PbHgS₂ (I-42d, #122) | SCAN | conduction-band effective mass: 0.84 m0
Sc₁₀Sb₃P₅Te₂ (Amm2, #38) | r²SCAN | density of states N(E) averaged over approximately E_F ± 0.4 eV: 0.254 states/eV per atom
In2Si2O7 (C2/m), -0.8% uniaxial strain along [001] | HSE | calculated band gap E_g: 4.75 eV
Ca₂AuO₂Cl (R-3m, #166), biaxially strained by +2% in the (0001) plane, cell otherwise fixed | MS0 | conduction-band effective mass: 0.56 m0
AgAl₂S₄ (P-42m, #111) | MACE-MPA-0 (machine-learned potential) | C44: 18.06 GPa | Voigt-Reuss-Hill Poisson ratio ν_VRH: 0.321
Fe₅Co₆Ga (Cmmm, #65), applied [001]–[010] shear of +0.75% | GGA-PBEsol | average nearest-neighbour interatomic distance: 2.410 Å | shortest Fe nearest-neighbour distance: 2.392 Å | distance from Fe to its farthest first-shell neighbor: 2.455 Å
FePd₂Ni (I4/mmm, #139) | PET-OMat-S (machine-learned potential) | C44: 106.6 GPa | Voigt-Reuss-Hill Poisson ratio ν_VRH: 0.268 | polycrystalline P-wave velocity: 4.851 km/s | aggregate shear-wave velocity V_S: 2.733 km/s | Debye temperature from elastic constants: 380.3 K
Al₄ZrHfO₁₀ (Amm2, #38) | MVS | calculated minimum vertical band gap: 5.737 eV
La₂NiAlO₆ (R-3, #148), without spin polarization | HSE | calculated band gap E_g: 0.00 eV
EuCu (P6₃/mmc, #194) | SevenNet-l3i5 (machine-learned potential) | minimum optical phonon frequency ω_min at the Γ point (imaginary modes negative): 13.26 cm⁻¹
Cr₂HfZr₂S₈ (C2/m, #12) | r²SCAN | density of states N(E) averaged over approximately E_F ± 0.4 eV: 0.199 states/eV per atom | spin polarisation in the vicinity of the Fermi level: 63.11 % | maximum site-projected spin moment: 3.605 Bohr magnetons
A15 Zr₃Au (Pm-3n, #223), (111) biaxial strain, ε = +3% | EAM (force field) | mean atomic volume: 23.1 Å³/atom; vs measured: unstrained Zr3Au (Pm-3n): volume = 20.64 Å³/atom (diffraction)